Simulation summary

compound	space group	system	functional	v_L (polycrystal) [km/s]	S-wave velocity of the polycrystalline material [km/s]	Debye temperature (elastic) [K]	measured
Co (cobalt metal)	Fm-3m	-	CHGNet 0.3.0 (machine-learned potential)	4.475	2.244	339.5	Debye temperature 410 K (cubic); Co (P63/mmc): longitudinal speed of sound 5.88 km/s (293 K), transverse speed of sound 3.1 km/s (293 K)
Sr2HfSiO6	Fm-3m	-	MACE-MPA-0 (machine-learned potential)	7.104	4.127	598.7	-
NaCl-type lanthanum monophosphide	-	-	PET-MAD-S 1.6 (machine-learned potential)	5.261	3.066	336.1	-
NbC (columbium carbide)	Fm-3m	at the lattice parameters of VC	MACE-MPA-0 (machine-learned potential)	10.54	5.549	888.6	unstrained NbC (NaCl type, Fm-3m): Debye temperature 761 K (calorimetric)
zinc-blende CdTe	F-43m	-	SevenNet-0 (machine-learned potential)	2.952	1.353	137.0	longitudinal speed of sound 3.4 km/s (zincblende, 300 K), transverse speed of sound 1.7 km/s (zincblende, 300 K), Debye temperature 160.8 K (from elastic constants, limit T to 0 K)
davemaoite (monocalcium silicate)	Pm-3m	-	MACE-MPA-0 (machine-learned potential)	10.46	6.416	1001	CaSiO3 (wollastonite, P-1): longitudinal speed of sound 7.48 km/s, transverse speed of sound 4.26 km/s, Debye temperature 594 K (from elastic constants)
Sc3BSn	Pm-3m	-	DFT (PBE)	6.350	3.980	479.1	-
ReNiSb	F-43m	-	MACE-MPA-0 (machine-learned potential)	4.070	1.472	194.1	-
TiSi5N8	F-43m	-	PET-OMAD-S (machine-learned potential)	10.83	6.142	986.2	-
ZnIn2S4 (zinc thioindate)	Fd-3m	at the lattice parameters of NiIn2S4	PET-OMat-S (machine-learned potential)	5.111	2.518	305.5	-
Ca3ZnSe4	Pm-3m	-	DFT (PBEsol)	4.743	2.721	312.5	-
half-Heusler YAuSn	-	-	DFT (PBE)	3.902	2.119	239.0	-
fcc aluminium	-	-	EAM (force field)	6.734	3.434	451.0	longitudinal speed of sound 6.42 km/s (polycrystal, 295 K), transverse speed of sound 3080 m/s (mean value), Debye temperature 428 K (referred to 0 K)
CeCuBi	F-43m	-	PET-OMat-S (machine-learned potential)	3.326	1.716	193.2	-
zinc-blende SiGe	F-43m	-	DFT (PBEsol)	6.330	3.822	454.2	-
elpasolite K2NaYF6	-	-	PET-MAD-S 1.6+D3(BJ) (machine-learned potential)	4.571	2.277	299.9	-